First-principles data

α-Ta2C, ε_[0001] = +3%, uniaxial | DFT (r2SCAN) | resistivity from phonons at 300 K (in the basal plane) 17.04 μΩ cm | resistivity from phonons at 300 K (along c) 14.93 μΩ cm | electron-phonon coupling constant λ 0.210 | electrons' mean free path at 300 K 15.84 nm; vs measured: unstrained Ta2C (P-3m1): resistivity 49 μΩ cm (293 K)
Ti-Rh-Al compound TiRhAl2 in P3m1, in the unit cell of TiAgAl2 | DFT-PBEsol (remark: doubtful) | resistivity from phonons at 300 K (in the basal plane) 93.24 μΩ cm | resistivity from phonons at 300 K (along c) 194.9 μΩ cm | electron-phonon coupling constant λ 1.487 | electrons' mean free path at 300 K 1.111 nm
hexagonal WC in P-6m2, ε_[0001] = -2.4%, uniaxial | DFT-PBEsol | resistivity from phonons at 300 K (in the basal plane) 8.696 μΩ cm | resistivity from phonons at 300 K (along c) 13.09 μΩ cm | electron-phonon coupling constant λ 0.154 | electrons' mean free path at 300 K 24.71 nm; vs measured: unstrained WC (WC type, P-6m2): resistivity 19.2 μΩ cm
Pd, (001) plane strained biaxially by -2% | DFT-PBEsol | resistivity from phonons at 300 K (in the basal plane) 8.134 μΩ cm | resistivity from phonons at 300 K (along c) 7.818 μΩ cm | electron-phonon coupling constant λ 0.355 | electrons' mean free path at 300 K 7.360 nm; vs measured: unstrained Pd (fcc, Fm-3m): resistivity 10.8 μΩ cm (273 K), resistivity 10.5 μΩ cm (295 K)
zirconium silicide Zr2Si in I4/mcm | DFT-PBEsol | resistivity from phonons at 300 K (in the basal plane) 29.43 μΩ cm | resistivity from phonons at 300 K (along c) 11.76 μΩ cm | electron-phonon coupling constant λ 0.210 | electrons' mean free path at 300 K 9.568 nm; vs measured: resistivity 49.4 μΩ cm (tetragonal)
hcp Ag in P6_3/mmc | DFT-PBEsol | resistivity from phonons at 300 K (in the basal plane) 1.938 μΩ cm | resistivity from phonons at 300 K (along c) 1.896 μΩ cm | electron-phonon coupling constant λ 0.140 | electrons' mean free path at 300 K 45.22 nm; vs measured: Ag (Fm-3m): resistivity 1.6 μΩ cm (300 K), electron–phonon coupling constant 0.1 (point-contact (transport-like) lambda, free-electron model, point-contact spectroscopy); Ag (fcc, Fm-3m): resistivity 1.6 μΩ cm (293 K)
omega-phase Ti | DFT (r2SCAN) | resistivity from phonons at 300 K (in the basal plane) 58.00 μΩ cm | resistivity from phonons at 300 K (along c) 54.88 μΩ cm | electron-phonon coupling constant λ 0.369 | electrons' mean free path at 300 K 3.791 nm; vs measured: Ti (P63/mmc): electron–phonon coupling constant 0.38 (by McMillan's formula, from Tc and Debye temperature, mu* = 0.13); Ti (hexagonal, P63/mmc): resistivity 48 μΩ cm (single crystal, along c, 298 K); Ti (α, hexagonal close-packed, P63/mmc): resistivity 45.35 μΩ cm (single crystal, in the basal plane, 298 K)
zirconium hafnium carbide ZrHfC2 in P4/mmm | DFT (r2SCAN) | resistivity from phonons at 300 K (in the basal plane) 16.82 μΩ cm | resistivity from phonons at 300 K (along c) 15.34 μΩ cm | electron-phonon coupling constant λ 0.183 | electrons' mean free path at 300 K 23.17 nm
bcc Li, +1.6% equibiaxial strain in (001), other strain components zero | DFT (r2SCAN) | resistivity from phonons at 300 K (in the basal plane) 9.569 μΩ cm | resistivity from phonons at 300 K (along c) 9.881 μΩ cm | electron-phonon coupling constant λ 0.416 | electrons' mean free path at 300 K 13.07 nm; vs measured: unstrained Li (Im-3m): resistivity 8.55 μΩ cm (273 K, conductivity); unstrained Li (bcc, Im-3m): resistivity 8.55 μΩ cm (273 K); unstrained Li (phase not stated): electron–phonon coupling constant 0.25 (point-contact (transport-like) lambda, free-electron model, point-contact spectroscopy)
rock-salt LaS in Fm-3m, -1% biaxial strain in the (001) plane | DFT-PBEsol | resistivity from phonons at 300 K (in the basal plane) 13.22 μΩ cm | resistivity from phonons at 300 K (along c) 14.40 μΩ cm | electron-phonon coupling constant λ 0.360 | electrons' mean free path at 300 K 8.454 nm; vs measured: unstrained LaS (cubic, Fm-3m): resistivity 25 μΩ cm
NbCo2Al in P4/mmm | DFT-PBEsol (remark: doubtful) | resistivity from phonons at 300 K (in the basal plane) 20.24 μΩ cm | resistivity from phonons at 300 K (along c) 14.60 μΩ cm | electron-phonon coupling constant λ 0.642 | electrons' mean free path at 300 K 7.043 nm
B2 AlCo in Pm-3m, +2% [001] uniaxial strain, lateral dimensions fixed | DFT-PBEsol | resistivity from phonons at 300 K (in the basal plane) 4.467 μΩ cm | resistivity from phonons at 300 K (along c) 4.208 μΩ cm | electron-phonon coupling constant λ 0.071 | electrons' mean free path at 300 K 56.79 nm; vs measured: unstrained AlCo (Pm-3m): resistivity 14 μΩ cm (295 K)
tantalum hafnium carbide TaHfC2 in P-3m1, in the unit cell of TaNbC2 | DFT-PBEsol | resistivity from phonons at 300 K (in the basal plane) 28.22 μΩ cm | resistivity from phonons at 300 K (along c) 24.41 μΩ cm | electron-phonon coupling constant λ 0.657 | electrons' mean free path at 300 K 5.101 nm
Be in P6_3/mmc, at 10 GPa | DFT-PBEsol (remark: doubtful) | resistivity from phonons at 300 K (in the basal plane) 2.534 μΩ cm; vs measured: Be (P63/mmc) at ambient pressure: resistivity 3.21 μΩ cm (in the basal plane, 293 K, critical evaluation of published data)
anti-NiAs-type NbN | DFT (r2SCAN) | resistivity from phonons at 300 K (in the basal plane) 19.61 μΩ cm | resistivity from phonons at 300 K (along c) 15.65 μΩ cm | electron-phonon coupling constant λ 0.184 | electrons' mean free path at 300 K 15.44 nm; vs measured: NbN (fcc, Fm-3m): resistivity 78 μΩ cm; NbN (phase not stated): electron–phonon coupling constant 0.95 (femtosecond pump-probe reflectivity)
niobium carbide Nb2C in P-3m1 | DFT-PBEsol | resistivity from phonons at 300 K (in the basal plane) 35.35 μΩ cm | resistivity from phonons at 300 K (along c) 33.54 μΩ cm | electron-phonon coupling constant λ 0.397 | electrons' mean free path at 300 K 7.177 nm; vs measured: Nb2C (hcp, P63/mmc): resistivity 65 μΩ cm (298 K)
AlTi2C MAX phase, (0001) plane strained biaxially by +0.75% | DFT-PBEsol | resistivity from phonons at 300 K (in the basal plane) 8.643 μΩ cm | resistivity from phonons at 300 K (along c) 33.62 μΩ cm | electron-phonon coupling constant λ 0.154 | electrons' mean free path at 300 K 15.61 nm; vs measured: unstrained AlTi2C (P63/mmc): resistivity 22.7 μΩ cm (ceramic)
B2 AlRu in Pm-3m, (001) plane strained biaxially by -3% | DFT-PBEsol | resistivity from phonons at 300 K (in the basal plane) 6.289 μΩ cm | resistivity from phonons at 300 K (along c) 6.220 μΩ cm | electron-phonon coupling constant λ 0.358 | electrons' mean free path at 300 K 9.367 nm; vs measured: unstrained AlRu (Pm-3m): resistivity 14.3 μΩ cm (polycrystal, 300 K, van der Pauw)
Al, +2% [001] uniaxial strain, lateral dimensions fixed | DFT-PBEsol | resistivity from phonons at 300 K (in the basal plane) 2.534 μΩ cm | resistivity from phonons at 300 K (along c) 2.482 μΩ cm | electron-phonon coupling constant λ 0.440 | electrons' mean free path at 300 K 21.32 nm; vs measured: unstrained Al (Fm-3m): resistivity 2.655 μΩ cm (293 K, 99.96% pure), electron–phonon coupling constant 0.38 (by McMillan's formula, inverted McMillan formula from Tc and the Debye temperature); unstrained Al (fcc, Fm-3m): resistivity 2.7 μΩ cm (298 K)
hcp Y in P6_3/mmc | DFT-PBEsol (remark: doubtful) | resistivity from phonons at 300 K (in the basal plane) 69.81 μΩ cm; vs measured: resistivity 72.5 μΩ cm (single crystal, in the basal plane, 298 K)
hcp Sc in P63/mmc, at 1.5 GPa | DFT (r2SCAN) | resistivity from phonons at 300 K (in the basal plane) 82.92 μΩ cm | resistivity from phonons at 300 K (along c) 33.72 μΩ cm | electron-phonon coupling constant λ 0.648 | electrons' mean free path at 300 K 1.864 nm; vs measured: Sc (α, hcp (A3), P63/mmc) at ambient pressure: resistivity 64.2 μΩ cm (in the basal plane, 298 K); Sc (α, hcp, P63/mmc) at ambient pressure: resistivity 28.7 μΩ cm (along c, 298 K)
alpha-Zr in P63/mmc, -1% biaxial strain in the (0001) plane | DFT (r2SCAN) | resistivity from phonons at 300 K (in the basal plane) 45.75 μΩ cm | resistivity from phonons at 300 K (along c) 37.45 μΩ cm | electron-phonon coupling constant λ 0.541 | electrons' mean free path at 300 K 3.934 nm; vs measured: unstrained Zr (P63/mmc): electron–phonon coupling constant 0.41 (empirical value); unstrained Zr (hcp, P63/mmc): resistivity 40 μΩ cm (293 K); unstrained Zr (α, P63/mmc): resistivity 41 μΩ cm (293 K)
D022 Al3Nb in I4/mmm, at 15 GPa | DFT (r2SCAN) (remark: doubtful) | resistivity from phonons at 300 K (in the basal plane) 14.18 μΩ cm | resistivity from phonons at 300 K (along c) 13.00 μΩ cm | electron-phonon coupling constant λ 0.044 | electrons' mean free path at 300 K 72.83 nm
hafnium titanium nitride HfTiN2 in P4/mmm, superlattice, 1/1 stacking | DFT (r2SCAN) | resistivity from phonons at 300 K (in the basal plane) 26.60 μΩ cm | resistivity from phonons at 300 K (along c) 20.90 μΩ cm | electron-phonon coupling constant λ 1.071 | electrons' mean free path at 300 K 2.848 nm
MoP in P-6m2 | DFT (r2SCAN) | resistivity from phonons at 300 K (in the basal plane) 12.52 μΩ cm | resistivity from phonons at 300 K (along c) 9.099 μΩ cm | electron-phonon coupling constant λ 0.278 | electrons' mean free path at 300 K 10.66 nm
α-Mg | DFT (r2SCAN) | resistivity from phonons at 300 K (in the basal plane) 4.316 μΩ cm | resistivity from phonons at 300 K (along c) 3.724 μΩ cm | electron-phonon coupling constant λ 0.226 | electrons' mean free path at 300 K 27.14 nm; vs measured: resistivity 4.48 μΩ cm (hcp, in the basal plane, 298 K), resistivity 3.78 μΩ cm (hcp, single crystal, along c), electron–phonon coupling constant 0.35 (recommended thermodynamic lambda)
AlB2-type NbB2 in P6/mmm | DFT-PBEsol (remark: doubtful) | resistivity from phonons at 300 K (in the basal plane) 8.598 μΩ cm | resistivity from phonons at 300 K (along c) 8.376 μΩ cm | electron-phonon coupling constant λ 0.685; vs measured: resistivity 12 μΩ cm (C32, hexagonal), resistivity 32 μΩ cm (AlB2 type, 298 K), electron–phonon coupling constant 0.36 (polycrystal, by McMillan's formula, McMillan formula from calorimetric Tc and Debye temperature)
MoTaCN in P3m1 | DFT-PBEsol | resistivity from phonons at 300 K (in the basal plane) 23.92 μΩ cm | resistivity from phonons at 300 K (along c) 25.73 μΩ cm | electron-phonon coupling constant λ 0.284 | electrons' mean free path at 300 K 10.08 nm
φ-In2Ag in I4/mcm, (001) plane strained biaxially by +0.5% | DFT-PBEsol | resistivity from phonons at 300 K (in the basal plane) 9.981 μΩ cm | resistivity from phonons at 300 K (along c) 11.07 μΩ cm | electron-phonon coupling constant λ 0.625 | electrons' mean free path at 300 K 9.672 nm
hafnium vanadium tungsten carbide HfVWC2 in R3m | DFT-PBEsol | resistivity from phonons at 300 K (in the basal plane) 20.57 μΩ cm | resistivity from phonons at 300 K (along c) 19.73 μΩ cm | electron-phonon coupling constant λ 0.341 | electrons' mean free path at 300 K 8.089 nm
Hf-Rh-Co-Al compound HfRhCoAl in P4mm, in the unit cell of TiRhCoAl | DFT (r2SCAN) | resistivity from phonons at 300 K (in the basal plane) 25.11 μΩ cm | resistivity from phonons at 300 K (along c) 25.87 μΩ cm | electrons' mean free path at 300 K 9.140 nm
hcp Hf, (0001) plane strained biaxially by +2% | DFT (r2SCAN) | resistivity from phonons at 300 K (in the basal plane) 29.90 μΩ cm | resistivity from phonons at 300 K (along c) 30.06 μΩ cm | electron-phonon coupling constant λ 0.425 | electrons' mean free path at 300 K 4.915 nm; vs measured: unstrained Hf (P63/mmc): electron–phonon coupling constant 0.34 (empirical, from tunnelling, Tc and specific heat); unstrained Hf (hexagonal, P63/mmc): resistivity 32 μΩ cm (single crystal, in the basal plane, 273 K), resistivity 32.7 μΩ cm (single crystal, along c, 273 K)